TiV2N [P4/nmm]; GFN1-xTB (tight binding); volume per atom 10.8 Å3/atom
scheelite-type scandium vanadate, niobium substituting for vanadium (Nb_V), 1-in-8 replacement; HSE06; computed maximum gap around the Fermi energy 4.107 eV; computed electronic gap between occupied and empty levels 4.107 eV; vs lab value: undoped ScVO4 (I41/amd): optical gap 3.49 eV (77 K, lowest band of the luminescence excitation spectrum)
hexagonal Ti₆PtGe₂ [P6̄2m]; HSE06; density of electronic states g(E) within roughly 0.4 eV on either side of the Fermi level 0.668 states/eV per atom
orthorhombic ordered ZrS₁.₅Se₀.₅ [Pmn2₁], free-standing 2D crystal, 2-layer slab; rVV10 (remark: doubtful); electron affinity (EA) 5.44 eV
monoclinic Pb₂Ge₈Se₃STe₆ [Cm]; HSE06 (remark: doubtful: it includes the strain energy of another functional's geometry); mixing energy relative to PbGe₄S₂Te₃ and PbGe₄Se₂Te₃ in the Cm structure 0.974 meV per atom
6R-TaSe2 [R3m], Na substituting for Ta (site 1 of 2), 1 in 8; HSE06 (remark: doubtful: it includes the strain energy of another functional's geometry); ΔE_sub 2.30 eV
tetragonal W₂RuNi [I4/mmm], (100)-oriented surface, film 5.7 angstroms in thickness; r2SCAN; work function φ 4.47 eV
LaCo2SiP [I4mm], C substituting for P, 1 in 5; HSE06 (remark: doubtful); ΔE_sub 2.38 eV
In3Te4 [R-3m], W substituting for In (site 1 of 2), 1 in 12; r2SCAN+rVV10; density of electronic states g(E) within roughly 0.4 eV on either side of the Fermi level 0.393 states/eV per atom
tetragonal scheelite BVO [I4₁/a], sulfur substituting for oxygen (S_O), with 6.25% sulfur; evGW0@r2SCAN; computed maximum gap around the Fermi energy 3.702 eV; computed electronic gap between occupied and empty levels 3.702 eV
thortveitite-type scandium disilicate, chromium substituting for scandium (CrSc), 1-in-8 replacement; LDA+U; total spin moment per cell 3 μB; maximum local spin moment 2.891 μB
InSbSe2 [R-3m], (10-10) surface, 12.0 Å film; HSE12s; valence band maximum below the vacuum level 4.63 eV
tetragonal Mg₃Pd₁₂Ag [P4/mmm]; PBEsol; density of electronic states g(E) within roughly 0.4 eV on either side of the Fermi level 0.868 states/eV per atom
rhombohedral Al₄Hf₂ZrC₆ [R3m], neutral zirconium antisite on the hafnium site (ZrHf) (site 1 of 2), 52-atom simulation cell; AM05; density of electronic states g(E) within roughly 0.4 eV on either side of the Fermi level 0.139 states/eV per atom
orthorhombic dicopper tin trisulfide [Cmc2₁], (110)-oriented surface, film 11.4 angstroms in thickness; MS1; computed lowest direct band-gap energy E_dir 0.456 eV
Cd3HgSe4 [Pmn21], (010) surface, 14.9 Å film; HISS; computed lowest direct band-gap energy E_dir 1.878 eV